First-principles data

Calculations on Cd2LaGe2 (P-3m1) with WC yield a calculated band gap of 0.00 eV.
With GGA-PBE, we obtain for Mo (Im-3m) an average DOS within approximately ±0.2 eV of the Fermi level of 0.615 states/eV per atom, an average band velocity magnitude at EF of 8.009 10⁵ m/s, a Drude plasma energy ħω_p averaged over directions of 8.586 eV and a ⟨ρλ⟩ (orientational average) of 6.017 10⁻¹⁶ Ω m². As measured, Mo (Im-3m) has a plasma energy of 7.5 eV. As measured, Mo (Im-3m) has a product of resistivity and mean free path of 6.2 10⁻¹⁶ Ω m² (film, 295 K, by Fuchs' model, Fuchs-Sondheimer fit of resistivity against thickness).
Calculations on zinc-blende ZnS (+3% biaxial strain in the (001) plane) with GGA-PBEsol yield a lowest optical-branch frequency at the BZ center (negative for an imaginary mode) of 264.3 cm^-1, an average lattice thermal conductivity at room temperature of 35.21 W/mK, a κL perpendicular to c at room temperature of 36.35 W/mK, a c-axis κ_lat at room temperature of 32.92 W/mK and an isotopically pure lattice thermal conductivity κ_pure at room temperature, averaged over x, y and z of 39.33 W/mK. In the lab, ZnS (cubic, F-43m) shows a thermal conductivity of 27 W/(m K) (single crystal, undoped). In the lab, unstrained ZnS (F-43m) shows a thermal conductivity of 27 W/(m K) (300 K). In the lab, unstrained ZnS (zincblende, F-43m) shows a thermal conductivity of 0.26 W/(cm K), or 26 W/(m K) (300 K).
Calculations on Zr3CN2 (I4/mmm) with rev-vdW-DF2 yield a calculated band gap of 0.00 eV.
Calculations on AlMoWTa (F-43m) with GGA-PBEsol yield a mass density of 12.83 g/cc, an average nearest-neighbour interatomic distance of 2.737 Å, a lattice parameter a of 6.320 Å and an avg. NN distance at the Ta site (8 neighbors) of 2.737 Å.
With revPBE, we obtain for LaNi2Si2 (I4/mmm) an average DOS within approximately ±0.2 eV of the Fermi level of 0.757 states/eV per atom.
Calculations on Al4CuPt (I422) with EAM (force field) yield a volume of 16.2 Å³ per atom.
Calculations on AlGaN2 (R3m) (-0.8% biaxial strain in the (0001) plane) with GGA-PBEsol yield a stiffness matrix element C13 of 91.69 GPa, a stiffness matrix element C33 of 427.9 GPa, a stiffness matrix element C44 of 93.36 GPa, an elastic strain energy of 2.233 meV/atom, a direction-averaged in-plane stress σip (positive for tension) of -3.818 GPa and an isotropic Poisson ratio (VRH) of 0.271.